DFT results

1. HfSiO4 (hafnium silicate) in P-3m1, No. 164: HSE calculated smallest valence-to-conduction band gap at the same k-point 5.335 eV
2. β-silicon nitride in P63/m, No. 176, biaxially strained by -1% in the (10-10) plane: HSE06@PBE calculated smallest valence-to-conduction band gap at the same k-point 6.173 eV; vs experimental value: unstrained Si3N4 (γ, spinel, Fd-3m): band gap 5.05 eV (direct)
3. LiAgCl2 in R-3m, No. 166, -2% strain applied along the [0001] axis: GGA-PBEsol calculated smallest valence-to-conduction band gap at the same k-point 2.904 eV
4. rutile tin dioxide, +1.6% uniaxial deformation along [001], cell otherwise fixed: HSE calculated smallest valence-to-conduction band gap at the same k-point 2.593 eV; vs experimental value: unstrained SnO2 (rutile, P42/mnm): band gap 3.8 eV (powder, UV-vis-NIR diffuse reflectance)
5. GaIn6P7 in R3m, No. 160, biaxially strained by -0.8% in the (0001) plane: GGA-PBEsol calculated smallest valence-to-conduction band gap at the same k-point 0.488 eV
6. Tl2ClI in Amm2: HSE06@PBE calculated smallest valence-to-conduction band gap at the same k-point 2.100 eV
7. ordered AlAs0.5Sb0.5 in R3m, No. 160, biaxially strained by -0.75% in the (0001) plane: GGA-PBEsol calculated smallest valence-to-conduction band gap at the same k-point 0.526 eV
8. LiTaO3 (lithium tantalate) in C2/c, No. 15, biaxially strained by -1% in the (100) plane: PBE0@PBE calculated smallest valence-to-conduction band gap at the same k-point 6.776 eV; vs experimental value: unstrained LiTaO3 (R3c): smallest direct gap 4.9 eV (298 K)
9. ordered KCaAs0.5Sb0.5 in P4mm, No. 99: PBE0@PBE calculated smallest valence-to-conduction band gap at the same k-point 2.647 eV
10. GeC, sheet: MS2 calculated smallest valence-to-conduction band gap at the same k-point 2.293 eV
11. MgZnO2 in P3m1, at 8 GPa: HSE06@PBE calculated smallest valence-to-conduction band gap at the same k-point 3.789 eV; vs experimental value: MgZnO2 (alloy, P63mc): band gap 4.5 eV (film)
12. ordered In0.5Ga0.5N in P-4m2, No. 115: HSE calculated smallest valence-to-conduction band gap at the same k-point 1.547 eV; vs experimental value: In0.5Ga0.5N (alloy, wurtzite, P63mc): band gap 1.75 eV (film, 295 K, optical absorption)
13. TiSi2O6 in C222, -1.5% biaxial strain in the (100) plane: optB88-vdW (remark: doubtful: the cell isn't fully relaxed) calculated smallest valence-to-conduction band gap at the same k-point 4.246 eV
14. KAgIn2Se4 in I-4, No. 82: HSEsol calculated smallest valence-to-conduction band gap at the same k-point 1.347 eV
15. TiGeSiO6 in P2, -2% uniaxial strain along [010]: r²SCAN calculated smallest valence-to-conduction band gap at the same k-point 4.880 eV
16. ordered Sn0.5Ge0.5O2 in Cmmm, No. 65: WC calculated smallest valence-to-conduction band gap at the same k-point 0.960 eV
17. Rb2Mg2SbBi in P4mm: HSE06@PBE calculated smallest valence-to-conduction band gap at the same k-point 1.259 eV
18. ordered Ba0.5Ca0.5SnO3 in P4/mmm, No. 123: HSE03 calculated smallest valence-to-conduction band gap at the same k-point 3.563 eV
19. PbHgSe2 in P3m1, No. 156: GW (G0W0 from PBE) calculated smallest valence-to-conduction band gap at the same k-point 0.845 eV
20. Zn3O2S in Imm2, No. 44: HSE06@PBE calculated smallest valence-to-conduction band gap at the same k-point 1.630 eV
21. Cs2FCl in R-3m: HSE06@PBE calculated smallest valence-to-conduction band gap at the same k-point 6.279 eV
22. ScAlBN3 in Cmcm, No. 63: r²SCAN+rVV10 calculated smallest valence-to-conduction band gap at the same k-point 0.837 eV
23. MoSSe in P3m1, -1.5% biaxial strain in the (0001) plane: PBE+rVV10L calculated smallest valence-to-conduction band gap at the same k-point 1.135 eV
24. ordered GaTe0.25Se0.5S0.25 in P3m1, No. 156: HSE calculated smallest valence-to-conduction band gap at the same k-point 1.388 eV